{"formula": "GaSn2As", "sg": "I-42d", "xc": "r²SCAN+rVV10", "computed band gap [eV]": 0.00}
{"formula": "DyScSb", "sg": "P4/nmm", "xc": "r²SCAN+rVV10", "remark": "4f levels left out", "computed band gap [eV]": 0.00}
{"formula": "Hg4BeSe5", "sg": "I-4", "xc": "HSE", "computed band gap [eV]": 0.61}
{"formula": "ZnWO4", "sg": "P2/c", "xc": "DD-r²SCANH with spin-orbit coupling", "computed band gap [eV]": 5.04}
{"formula": "ZnIn2SnP4", "sg": "I-4", "xc": "HSE", "computed band gap [eV]": 1.46}
{"formula": "KNaZnP2O7", "sg": "P21/c", "xc": "HSE", "computed band gap [eV]": 6.26}
{"formula": "Hg2BeTe3", "sg": "Imm2", "xc": "HSE", "computed band gap [eV]": 0.99}
{"formula": "SrCu2Ga", "sg": "R-3m", "xc": "r²SCAN+rVV10", "computed band gap [eV]": 0.00}
{"formula": "BaCrF5", "sg": "P212121", "xc": "HSE", "computed band gap [eV]": 5.87}
{"formula": "Ca2Cd2P3", "sg": "C2/m", "xc": "r²SCAN", "computed band gap [eV]": 0.89}
{"formula": "YBiTe3", "sg": "R3m", "xc": "HSE06+D3", "computed band gap [eV]": 1.13}
{"formula": "beta-Rb2C2O4", "xc": "DD-r²SCANH with spin-orbit coupling", "computed band gap [eV]": 7.23}
{"formula": "Zr8C4O3", "sg": "R-3m", "xc": "r²SCAN", "computed band gap [eV]": 0.00}
{"formula": "Ta2W2O11", "sg": "R-3m", "xc": "HSE", "computed band gap [eV]": 4.34}
{"formula": "Ag2CrF8", "sg": "P21/c", "xc": "HSE", "computed band gap [eV]": 2.61}
{"formula": "NaLuTe2", "sg": "R-3m", "xc": "an optimally tuned hybrid with spin-orbit coupling", "computed band gap [eV]": 2.01}
{"formula": "CuBeGaTe3", "sg": "Cm", "xc": "HSE", "computed band gap [eV]": 1.17}
{"formula": "SrBi2Te4", "sg": "R-3m", "xc": "r²SCANh", "computed band gap [eV]": 1.46}
{"formula": "K4SiO4", "sg": "P21/c", "xc": "HSE", "computed band gap [eV]": 4.79}
{"formula": "Hg5In2Se8", "sg": "I-4m2", "xc": "HSE", "computed band gap [eV]": 0.84}
{"formula": "Dy3MoO7", "sg": "C2221", "xc": "HSE", "remark": "4f levels left out", "computed band gap [eV]": 1.31}
{"formula": "AgCuIn2Sn2S8", "sg": "Imm2", "xc": "HSE", "computed band gap [eV]": 1.42}
{"formula": "TaV3C2", "sg": "Imma", "xc": "r²SCAN", "computed band gap [eV]": 0.00}
{"formula": "Ba2Sn", "sg": "Pnma", "xc": "r²SCAN", "computed band gap [eV]": 0.24}
{"formula": "Ba5Bi5O13", "sg": "C2", "xc": "HSE", "computed band gap [eV]": 0.68}
{"formula": "BaInPb", "sg": "P63/mmc", "xc": "r²SCAN+rVV10", "computed band gap [eV]": 0.00}
{"formula": "RbLaMo2O8", "sg": "P4/nnc", "xc": "HSE", "computed band gap [eV]": 5.55}
{"formula": "Bi2Te2S", "sg": "Pnma", "xc": "HSE", "computed band gap [eV]": 0.95, "experiment": "Bi2Te2S (R-3m): band gap 0.22 eV (polycrystal, from the Seebeck coefficient against temperature)"}
{"formula": "Sr2GaN", "sg": "Cmcm", "xc": "HSE", "computed band gap [eV]": 0.00}
{"formula": "alpha-Pa", "case": "NM calculation", "xc": "r²SCAN", "computed band gap [eV]": 0.00, "experiment": "Pa (I4/mmm): band gap 0 eV (a metal, no gap)"}
{"formula": "Y17Zr6MoO36", "sg": "P1", "xc": "HSE", "computed band gap [eV]": 1.41}
{"formula": "ScWB4", "sg": "Immm", "xc": "r²SCAN", "computed band gap [eV]": 0.00}